Calculated properties

HSE06+D3(BJ) run on ZrTaSe₂Te₂ (P3̄m1), at 0.5 GPa finished: theoretical E_gap = 0.00 eV
evGW0@r2SCAN run on AgCuCdSiS₄ (I4̄) finished: theoretical E_gap = 1.82 eV
HSE06 run on ordered In₀.₂₅Ga₀.₇₅Sb₀.₂₅As₀.₇₅ (P1) finished: theoretical E_gap = 0.64 eV
PBEsol run on TaAlRu (Pmma) finished: theoretical E_gap = 0.00 eV
HSE06 run on Cd6LaSc (P4/mmm) finished: theoretical E_gap = 0.00 eV
HSE06@PBE run on ordered Al₀.₅Ga₁.₅O₃ (R3), +3% equibiaxial strain in (0001), other strain components zero finished: theoretical E_gap = 4.34 eV; vs experiment: Al0.5Ga1.5O3 (alloy, monoclinic beta, C2/m): band gap = 5.15 eV (film, XPS energy loss onset)
PBEsol run on ordered Ag₄Al₁.₅Ga₁.₅ (Pm), Pm atomic arrangement with 58% mixed pairs finished: theoretical E_gap = 0.00 eV
GAM run on CrNiF₆ (R3̄), -3% equibiaxial strain in (0001), other strain components zero finished: theoretical E_gap = 0.00 eV
CAM-B3LYP run on K₂CuAuI₆ (I4/mmm) finished: theoretical E_gap = 3.63 eV
PBEsol+DMFT run on MnAu₃ (Pm3̄m) (remark: not the ground state) finished: theoretical E_gap = 0.00 eV
LDA (VWN) run on ordered AlSe₀.₅S₀.₅ (R3m) finished: theoretical E_gap = 1.22 eV
HSE06 run on Cd2Zn4S3Se3 (P3m1) finished: theoretical E_gap = 1.73 eV
HSE06 run on CsCaSbCl₆ (P312) finished: theoretical E_gap = 4.44 eV
PBEsol run on Cs₂NiBi₂ (Cmcm), lattice parameters set to Cs₂PdBi₂ values finished: theoretical E_gap = 0.17 eV
HSE06 run on C10HgMn2O10 (P-1), at 1.5 GPa finished: theoretical E_gap = 3.82 eV
HSE06 run on ordered SrHgIn₀.₅Ga₂.₅ (C2) finished: theoretical E_gap = 0.00 eV